First-principles data

molybdenum mononitride (P6₃/mmc, hexagonal), neutral interstitial B (Bᵢ), supercell of 32 atoms
functional: r²SCAN
average DOS within approximately ±0.4 eV of the Fermi level: 0.420 states/eV per atom

Na2Te (Fm-3m), (110) surface, 12.9 Å film
functional: GGA-PBE
calculated Eg (direct): 2.068 eV

Zn2CdHg3Te6 (Cm), (010) surface, 6.7 Å film
functional: GGA-PBEsol
calculated electronic band gap: 1.60 eV

MnLi₆Cl₈ (Fm3̄m, cubic)
functional: GGA-PBE
net magnetization: 0.33 μB per atom

3R-niobium disulfide, 2D slab, thickness 1 layer
functional: rev-vdW-DF2
average DOS within approximately ±0.2 eV of the Fermi level: 0.880 states/eV per atom

InScYN₃ (P3m1, trigonal)
functional: PBE0
calculated electronic band gap: 2.93 eV

In₂Mg₃SiO₈ (P1, triclinic), neutral vacancy on the O sublattice (V(O)) (site 6 of 8), 28-atom cell, chemical potentials of the pure elements
functional: GGA-PBEsol
remark: doubtful: it relaxed to a cell whose proportions differ from the given one's by over 8%
formation energy: 4.88 eV

rock-salt hafnium nitride, neutral interstitial N (Nᵢ), Hf-rich limit, 32-atom supercell
functional: MACE-MPA-0 (machine-learned potential)
formation energy: 6.43 eV

ordered K₀.₅Li₀.₅AuS (010) (Amm2, orthorhombic), 11.7 Å thick layer
functional: HSE06@PBE
remark: doubtful: the cells may differ in a second way, such as a distortion that only some of them made, so their differences needn't come from the stated change
calculated Eg (direct): 2.712 eV

ordered Sc₀.₅Al₀.₅N (C2/m, monoclinic)
functional: PET-OMat-S (machine-learned potential)
heat of formation: -1.49 eV/atom

ordered LaSc₄Al₀.₅In₀.₅N₆ (C2/m, monoclinic)
functional: MACE-MPA-0 (machine-learned potential)
mean atomic volume: 12.6 Å³ per atom

Zn₆S₂SeTe₃ (P3m1, trigonal), neutral vacancy on the Te sublattice (V(Te)) (site 3 of 3), supercell of 36 atoms
functional: HSE06@PBE
calculated width of the largest electronic gap close to EF: 1.072 eV
calculated electronic gap between occupied and empty levels: 1.072 eV

ZrTiSi4 (C2/m), (110) surface, 7.0 Å film
functional: GGA-PBEsol
calculated electronic band gap: 0.00 eV

ZrHfN (Pmn2₁, orthorhombic)
functional: AM05
average DOS within approximately ±0.4 eV of the Fermi level: 0.468 states/eV per atom

InAg (112̄0) (P3m1, trigonal), 4.7 Å thick layer
functional: LDA
remark: doubtful
average DOS within approximately ±0.2 eV of the Fermi level: 0.440 states/eV per atom

MoTaS₄, 2D slab
functional: r²SCAN
average DOS within approximately ±0.4 eV of the Fermi level: 0.424 states/eV per atom

Nb (Im-3m)
functional: r²SCAN
bulk elastic modulus: 175 GPa
experiment: bulk modulus 170.2 GPa (bcc)

CoNi4AlSi4 (Cmmm)
functional: MACE-MPA-0 (machine-learned potential)
mean atomic volume: 11.2 Å³ per atom

PdAsSe (P213)
functional: GGA-PBEsol
mean atomic volume: 18.7 Å³ per atom
experiment: volume 18.87 Å³/atom (diffraction)

MgZn3O4 (Pm-3m)
functional: GGA-PBEsol
calculated electronic band gap: 0.95 eV
experiment: MgZn3O4 (alloy, P63mc): band gap 3.83 eV (film, optical absorption)

Al₆CuNi₂Pt (P3m1, trigonal)
functional: GGA-PBEsol
mean atomic volume: 14.4 Å³ per atom

ordered MgS₀.₅Se₀.₅ (110) (P4/mmm, tetragonal), 10.6 Å thick layer
functional: r²SCAN+rVV10
calculated Eg (direct): 3.058 eV

rutile ruthenium dioxide (001), 7.7 Å thick layer
functional: PBE+D2
average DOS within approximately ±0.2 eV of the Fermi level: 0.490 states/eV per atom

3R-molybdenum disulfide, 2D slab, 2L
functional: rev-vdW-DF2
cleavage energy Ecl: 0.43 J/m²